Computed values

Calculations on the Cu-Ag compound Cu₇Ag (Fm-3m, #225) with DFT (PBEsol) yield an average volume per atom of 12.1 Å3/atom. Calculations on scandium zirconium oxide (Sc₂Zr₂O₇) (Fd-3m, #227) with DFT (r2SCAN) yield an average volume per atom of 12.1 Å3/atom. With GFN1-xTB (tight binding), we obtain for AsIn₂P (Pm, #6) (ε_biax = +1.6% in the (001) plane) an average volume per atom of 27.7 Å3/atom. Calculations on the Mg-Mn-Co-Pt compound MgMnCoPt (P4₂/mmc, #131) with DFT (r2SCAN) (remark: doubtful) yield an average volume per atom of 14.3 Å3/atom. With DFT (r2SCAN), we obtain for Al₄As₃InSb₂ (I-4m2, #119) an average volume per atom of 26.5 Å3/atom. With hybrid DFT (HSE06), we obtain for the Na-Ba-Cd-Bi compound NaBaCdBi (F-43m, #216) (remark: doubtful: two programs disagree under PBEsol) an average volume per atom of 34.2 Å3/atom. Calculations on HI (Pnma) with BEEF-vdW yield an average volume per atom of 36.9 Å3/atom. In experiments on HI (C2/c), the volume is 28.91 Å³/atom (diffraction). With hybrid DFT (HSE06), we obtain for the Ru-Pt compound RuPt₅ (C2/m, #12) (at 16 GPa) an average volume per atom of 14.1 Å3/atom. With rev-vdW-DF2, we obtain for Ti5Se6 (R-3m) an average volume per atom of 19.0 Å3/atom. Calculations on the Mn-Pd-Ni compound Mn₂Pd₃Ni (C2/m, #12) (under uniaxial strain of -1.6% in the [010] direction) with PET-OMat-S (machine-learned potential) yield an average volume per atom of 14.3 Å3/atom. With rVV10, we obtain for C6H14Fe2N4O4S2 (P-1) an average volume per atom of 10.7 Å3/atom. When it is measured, the volume is 11.21 Å³/atom (273 K, diffraction). With DFT (PBEsol), we obtain for SiAs2O7 (P63/m) an average volume per atom of 13.0 Å3/atom. With MACE-MPA-0 (machine-learned potential), we obtain for the Ru-Ir compound Ru₃Ir (P3m1, #156) an average volume per atom of 14.0 Å3/atom. Calculations on titanium tungsten phosphide (Ti₂WP₂) (P4/mbm, #127) with DFT (r2SCAN) yield an average volume per atom of 14.1 Å3/atom. With DFT (r2SCAN), we obtain for Pt3AuPd2Cu6 (I4mm) (-1.5% biaxial strain in the (100) plane) an average volume per atom of 13.4 Å3/atom. Calculations on Cd2ZnO3 (P-3m1) with DFT (PBEsol) yield an average volume per atom of 11.9 Å3/atom. With r2SCAN+D3(BJ), we obtain for C₈H₂Cl₄O₄ (C2/m, #12) (at 4.5 GPa) an average volume per atom of 11.8 Å3/atom. With PET-OMAD-S (machine-learned potential), we obtain for C₅Ge₂Si₉ (R3m, #160) an average volume per atom of 14.3 Å3/atom. Calculations on GeMgO₃ ilmenite (under uniaxial strain of -1% in the [1-100] direction) with DFT (PBEsol) yield an average volume per atom of 9.7 Å3/atom. In the lab, unstrained GeMgO3 (R-3) shows a volume of 9.67 Å³/atom (diffraction). Calculations on the La-Pt-Ga compound La₃PtGa₅ (P-62m, #189) with DFT (r2SCAN) yield an average volume per atom of 22.6 Å3/atom. Calculations on CdO₂Pb₂S₂Zn (P3m1, #156) with r2SCAN+rVV10 yield an average volume per atom of 20.2 Å3/atom. With SevenNet-l3i5 (machine-learned potential), we obtain for sodium gallium chromium oxide (NaGaCr₂O₈) (C2/m, #12) an average volume per atom of 14.1 Å3/atom. Calculations on O₉Si₄Sr (P-6c2, #188) with SevenNet-l3i5 (machine-learned potential) yield an average volume per atom of 12.2 Å3/atom. With PET-MAD-S 1.6 (machine-learned potential), we obtain for MgScCuZn (P-43m) an average volume per atom of 17.0 Å3/atom. Calculations on Zr3TaNb8 (R3m) (+1% biaxial strain in the (10-10) plane) with DFT (PBEsol) yield an average volume per atom of 19.3 Å3/atom. With DFT (r2SCAN), we obtain for calcium molybdenum oxide (Ca₂MoO₅) (I4mm, #107) an average volume per atom of 17.3 Å3/atom. Calculations on chalcopyrite AgGaS₂ (I-42d, #122) with DFT (PBEsol) yield an average volume per atom of 20.9 Å3/atom. When it is measured, the volume is 21.15 Å³/atom (diffraction). Calculations on BiO₄Sc₇Te₈ (I4mm, #107) with DFT (r2SCAN) yield an average volume per atom of 23.7 Å3/atom. With DFT (PBEsol), we obtain for Sn2Ge3 (R3m) an average volume per atom of 27.4 Å3/atom. With DFT (r2SCAN), we obtain for the Fe-Pd-Ni compound Fe₃PdNi₁₂ (P4/mmm, #123) an average volume per atom of 11.1 Å3/atom. Calculations on MoTa2Nb4 (C2/m) with DFT (PBEsol) yield an average volume per atom of 17.2 Å3/atom. With DFT (PBEsol), we obtain for cobalt rhodium chloride (CoRhCl₆) (R-3, #148) (remark: doubtful: the run may have ended in a false, metastable or unconverged electronic or spin state) an average volume per atom of 19.2 Å3/atom.